Simulation summary

r2SCAN gives rhombohedral ordered Mg0.4Zn0.6S0.8Te0.2 (R3m) a unit cell dimension a of 3.972 Å, a unit cell dimension c of 49.49 Å, a mass per unit volume of 3.687 g/cc and an avg. NN distance rNN of 2.394 Å.
HSE06 gives monoclinic HgPb5S6 (C2/m) ((001) biaxial strain, ε = +0.8%) a unit cell dimension a of 7.320 Å, a cell parameter along the b axis of 12.50 Å, a unit cell dimension c of 7.257 Å, a mass per unit volume of 7.622 g/cc, an avg. NN distance rNN of 2.827 Å and a smallest first-neighbour distance of lead of 2.840 Å.
HSE06 predicts that monoclinic RuK2O2F4 (C2/m) (remark: doubtful: two programs disagree under PBEsol) has a unit cell dimension a of 9.771 Å, a cell parameter along the b axis of 5.990 Å and a unit cell dimension c of 4.714 Å.
HSE06 gives tetragonal PdFeTi2Sb2 (I-42d) a unit cell dimension a of 6.006 Å, a unit cell dimension c of 11.85 Å, a mass per unit volume of 7.792 g/cc, an avg. NN distance rNN of 2.550 Å, a smallest first-neighbour distance of antimony of 2.544 Å and a largest Sb–ligand distance in the first coordination shell of 3.196 Å.
HSE06 predicts that RhSnTe (P21/c) (at 1 GPa) has a unit cell dimension a of 6.658 Å, a cell parameter along the b axis of 6.588 Å, a unit cell dimension c of 6.749 Å, a mass per unit volume of 8.827 g/cc, an avg. NN distance rNN of 2.610 Å and a smallest first-neighbour distance of rhodium of 2.590 Å.
r2SCAN gives hexagonal Ru6MoCr (P-6m2) a unit cell dimension a of 5.415 Å, a unit cell dimension c of 4.263 Å, a mass per unit volume of 11.57 g/cc, an avg. NN distance rNN of 2.634 Å, a smallest first-neighbour distance of molybdenum of 2.649 Å and a largest Mo–ligand distance in the first coordination shell of 2.708 Å.
PBEsol predicts that La6UO12 (R-3) has a unit cell dimension a of 10.39 Å, a unit cell dimension c of 9.909 Å, a mass per unit volume of 6.796 g/cc and an avg. NN distance rNN of 2.251 Å. When La6UO12 (R-3) is measured, a = 10.468, c = 9.982 Å (diffraction).
r2SCAN+D3(BJ) gives NiSnBi (R-3m) a unit cell dimension a of 4.231 Å, a unit cell dimension c of 26.37 Å, a mass per unit volume of 9.417 g/cc and an avg. NN distance rNN of 2.626 Å.
PBEsol predicts that orthorhombic VPbS3 (Cmc21) (ferromagnetically ordered) has a unit cell dimension a of 6.410 Å, a cell parameter along the b axis of 12.41 Å, a unit cell dimension c of 5.661 Å, a mass per unit volume of 5.227 g/cc and an avg. NN distance rNN of 2.350 Å.
PBEsol predicts that cubic Mn23C6 (Fm-3m) (at 4.5 GPa) (remark: doubtful) has a unit cell dimension a of 10.19 Å, a mass per unit volume of 8.392 g/cc, an avg. NN distance rNN of 2.059 Å, a smallest first-neighbour distance of carbon of 2.016 Å, a largest C–ligand distance in the first coordination shell of 2.036 Å and a change in cell volume of -1.618 %. Experimentally, Mn23C6 (Cr23C6 type, Fm-3m) at ambient pressure has a = 10.61 Å (X-ray diffraction). Experimentally, Mn23C6 (Fm-3m) at ambient pressure has a density of 7.478 g/cm³ (X-ray).
r2SCAN predicts that Mg2ScMoO6 (C2/m) has a unit cell dimension a of 9.224 Å, a cell parameter along the b axis of 5.569 Å, a unit cell dimension c of 5.160 Å, a mass per unit volume of 4.292 g/cc, an avg. NN distance rNN of 1.986 Å and a lattice angle β of the conventional cell of 123.5 deg.
r2SCAN predicts that Si6CSn4Ge (P1) has a unit cell dimension a of 5.633 Å, a cell parameter along the b axis of 6.892 Å, a unit cell dimension c of 8.019 Å, a mass per unit volume of 4.481 g/cc, an avg. NN distance rNN of 2.280 Å and a smallest first-neighbour distance of tin of 2.521 Å.
r2SCAN predicts that triclinic In12C2P3N (P1) has a unit cell dimension a of 6.351 Å, a cell parameter along the b axis of 7.441 Å, a unit cell dimension c of 8.241 Å, a mass per unit volume of 6.766 g/cc, an avg. NN distance rNN of 2.458 Å and a smallest first-neighbour distance of nitrogen of 2.359 Å.
r2SCAN gives tetragonal GaRu2Sc3 (P4/mmm) a unit cell dimension a of 3.259 Å, a unit cell dimension c of 9.683 Å, a mass per unit volume of 6.567 g/cc, an avg. NN distance rNN of 2.770 Å, a smallest first-neighbour distance of scandium of 2.725 Å and a largest Sc–ligand distance in the first coordination shell of 3.541 Å.
HSE06+D3 predicts that face-centered cubic Rn (face-centered cubic starting structure) has a unit cell dimension a of 6.747 Å, a mass per unit volume of 4.801 g/cc, an avg. NN distance rNN of 4.771 Å and a shortest interatomic distance involving Rn of 4.771 Å.
HSE06 predicts that corundum-type indium(III) oxide (under uniaxial strain of -1.5% in the [1-100] direction) has a unit cell dimension a of 5.447 Å, a unit cell dimension c of 14.66 Å, a mass per unit volume of 7.269 g/cc, an avg. NN distance rNN of 2.120 Å, a smallest first-neighbour distance of indium of 2.120 Å and a largest In–ligand distance in the first coordination shell of 2.264 Å. In experiments on unstrained In2O3 (hexagonal, R-3c), the density is 7.311 g/cm³. In experiments on unstrained In2O3 (α, corundum, R-3c), a = 5.487, c = 14.51 Å.
PBEsol predicts that Ni3N (P6322) has a unit cell dimension a of 4.546 Å, a unit cell dimension c of 4.239 Å, a mass per unit volume of 8.320 g/cc and an avg. NN distance rNN of 1.857 Å. Experiment gives it a = 4.622, c = 4.306 Å. Experiment gives Ni3N (hexagonal, P6322) a density of 7.66 g/cm³.
r2SCAN predicts that tetragonal Ga2Ir3Ta (P4/mmm) (at 5 GPa) has a unit cell dimension a of 2.904 Å, a unit cell dimension c of 10.09 Å, a mass per unit volume of 17.50 g/cc and an avg. NN distance rNN of 2.620 Å.
PBEsol predicts that monoclinic GaTlLi2Se4 (C2) has a unit cell dimension a of 8.349 Å, a cell parameter along the b axis of 11.42 Å, a unit cell dimension c of 5.905 Å, a mass per unit volume of 5.035 g/cc and an avg. NN distance rNN of 2.472 Å.
HSE06 predicts that monoclinic Ba2SiSSe3 (P21/m) has a unit cell dimension a of 6.965 Å, a cell parameter along the b axis of 7.045 Å, a unit cell dimension c of 9.133 Å, a mass per unit volume of 4.467 g/cc, an avg. NN distance rNN of 2.502 Å and a lattice angle β of the conventional cell of 108.5 deg.
r2SCAN gives Cr2B (Fddd) (+1.5% uniaxial strain along [100]) a unit cell dimension a of 4.252 Å, a cell parameter along the b axis of 7.264 Å, a unit cell dimension c of 14.47 Å, a mass per unit volume of 6.823 g/cc, an avg. NN distance rNN of 2.156 Å and a smallest first-neighbour distance of boron of 2.104 Å. In experiments on Cr2B (Fddd), a = 4.261, b = 7.402, c = 14.704 Å (powder, X-ray diffraction, on the paper's own axes). In experiments on unstrained Cr2B (orthorhombic, Fddd), the density is 6.53 g/cm³ (calculated from the unit cell).
r2SCAN+D3(BJ) gives cubic phosphorus (Pa-3) a unit cell dimension a of 6.543 Å, a mass per unit volume of 1.469 g/cc, an avg. NN distance rNN of 1.891 Å, a smallest first-neighbour distance of phosphorus of 1.891 Å and a largest P–ligand distance in the first coordination shell of 1.891 Å. Experiment gives P (yellow (white) phosphorus, I-43m) a density of 1.82 g/cm³ (293 K).
r2SCAN predicts that Ru (Fm-3m) (+1% biaxial strain in the (111) plane) has a unit cell dimension a of 3.804 Å, a mass per unit volume of 12.20 g/cc, an avg. NN distance rNN of 2.676 Å, a smallest first-neighbour distance of ruthenium of 2.676 Å, a largest Ru–ligand distance in the first coordination shell of 2.703 Å and a lattice strain perpendicular to the (111) planes of -0.520 %. Experiment gives unstrained Ru (hcp, P63/mmc) a density of 12.36 g/cm³ (293 K, X-ray diffraction).
r2SCAN gives tetragonal Rh5Y2P2 (P4/mmm) a unit cell dimension a of 4.076 Å, a unit cell dimension c of 8.682 Å, a mass per unit volume of 8.681 g/cc and an avg. NN distance rNN of 2.495 Å.
HSE06 predicts that tetragonal Ga2Se2Te (I41md) ((001) biaxial strain, ε = -1.5%) has a unit cell dimension a of 7.239 Å, a unit cell dimension c of 10.97 Å, a mass per unit volume of 4.910 g/cc, an avg. NN distance rNN of 2.452 Å, a smallest first-neighbour distance of tellurium of 2.555 Å and a largest Te–ligand distance in the first coordination shell of 2.555 Å. Experiment gives unstrained Ga2Se2Te (I41md) a = 7.261, c = 10.72 Å (diffraction).
r2SCAN predicts that orthorhombic CuLaBaS2Se (Cmcm) has a unit cell dimension a of 4.188 Å, a cell parameter along the b axis of 13.78 Å, a unit cell dimension c of 11.12 Å, a mass per unit volume of 5.002 g/cc, an avg. NN distance rNN of 2.608 Å and a smallest first-neighbour distance of lanthanum of 2.893 Å.
HSE06+D3 gives C17H15NO4 (P1) (at 6 GPa) a unit cell dimension a of 5.700 Å, a cell parameter along the b axis of 7.120 Å, a unit cell dimension c of 7.303 Å, a mass per unit volume of 1.755 g/cc, an avg. NN distance rNN of 1.117 Å and a smallest first-neighbour distance of oxygen of 0.973 Å. Experiment gives C17H15NO4 (P1) a = 6.472, b = 7.728, c = 7.996 Å (single crystal, 293.15 K, single-crystal X-ray diffraction, on the paper's own axes).
HSE06 gives Rb2AgYF6 (Fm-3m) a unit cell dimension a of 9.184 Å, a mass per unit volume of 4.130 g/cc and an avg. NN distance rNN of 2.402 Å.
r2SCAN predicts that tetragonal ordered Nb3Mo0.25W0.75 (I4/mmm) ((001) biaxial strain, ε = +0.5%) has a unit cell dimension a of 9.276 Å, a unit cell dimension c of 6.471 Å, a mass per unit volume of 10.51 g/cc, an avg. NN distance rNN of 2.824 Å, a smallest first-neighbour distance of molybdenum of 2.823 Å and a largest Mo–ligand distance in the first coordination shell of 2.823 Å.
r2SCAN+D3(BJ) predicts that trigonal Sn3Hf2Te10 (P-3m1) ((0001) biaxial strain, ε = +2%) has a unit cell dimension a of 4.132 Å, a unit cell dimension c of 33.01 Å, a mass per unit volume of 6.767 g/cc, an avg. NN distance rNN of 2.936 Å, a smallest first-neighbour distance of tin of 2.951 Å and a largest Sn–ligand distance in the first coordination shell of 2.956 Å.
r2SCAN gives Au6Cd (R-3) (at 5 GPa) a unit cell dimension a of 12.18 Å, a unit cell dimension c of 2.848 Å, a mass per unit volume of 17.63 g/cc, an avg. NN distance rNN of 2.788 Å and an average distance from the Cd site to its 8 nearest neighbors of 2.864 Å.
r2SCAN predicts that orthorhombic Ni2PdRuB2 (Fmm2) ((010) biaxial strain, ε = -1.6%) has a unit cell dimension a of 4.419 Å, a cell parameter along the b axis of 7.447 Å, a unit cell dimension c of 7.238 Å, a mass per unit volume of 9.662 g/cc, an avg. NN distance rNN of 2.191 Å and a smallest first-neighbour distance of palladium of 2.268 Å.